Computed values

Formula; Space group; System; Functional; Remark; V/N [Å^3/atom]; measured
AlCo2O4; Imma, orthorhombic; -; r2SCAN; not the ground state; 9.7; -
ordered AlAs0.5Sb0.5; R3m, rhombohedral; (0001) in-plane biaxial strain of -0.75%; r2SCAN; -; 25.8; -
SnTiSr2O6; Fm-3m, cubic; -; PBE; -; 13.0; -
HgPtSb3; I4mm, tetragonal; -; PBE+D3(BJ); -; 23.0; -
NbTa2C3; P-6, hexagonal; -; revPBE; -; 12.4; -
ZrTi3Mo4Si8; C2; -2.25% uniaxial strain along [100]; MACE-MPA-0 (machine-learned potential); doubtful: it relaxed to a cell whose proportions differ from the given one's by over 8%; 15.6; -
ordered Rb0.5Na0.5PbCl3; P4/mmm, tetragonal; -; LDA; -; 33.2; -
alpha-NiS; P63/mmc, hexagonal; (0001) in-plane biaxial strain of +3.6%; PBE; -; 13.9; unstrained NiS (P63/mmc): volume = 13.60 Å³/atom (diffraction)
CrYO4; I41/a, tetragonal; (001) in-plane biaxial strain of -1%; PET-OMat-S (machine-learned potential); -; 11.9; unstrained CrYO4 (I41/amd): volume = 13.17 Å³/atom (diffraction)
cubic perovskite MgCsF3; -; -; PET-OMAD-S (machine-learned potential); -; 14.5; -
Ce3TaO6Cl3; P63/m; +2.4% biaxial strain in the (0001) plane; PBEsol; -; 15.5; unstrained Ce3TaO6Cl3 (P63/m): volume = 15.49 Å³/atom (diffraction)
Pb3C2Ge; P3m1; -; LDA; -; 22.5; -
ZnTe; P6422; -; r2SCAN; -; 25.7; ZnTe (F-43m): volume = 28.08 Å³/atom (diffraction)
ordered Ta0.375Nb0.625N; P3m1, trigonal; -; PBEsol; -; 10.6; -
PbSi5C6; P3m1; +0.8% biaxial strain in the (10-10) plane; PET-MAD-S 1.6 (machine-learned potential); -; 11.8; -
PtCoFe2; R3m, rhombohedral; -; EAM (force field); -; 12.2; -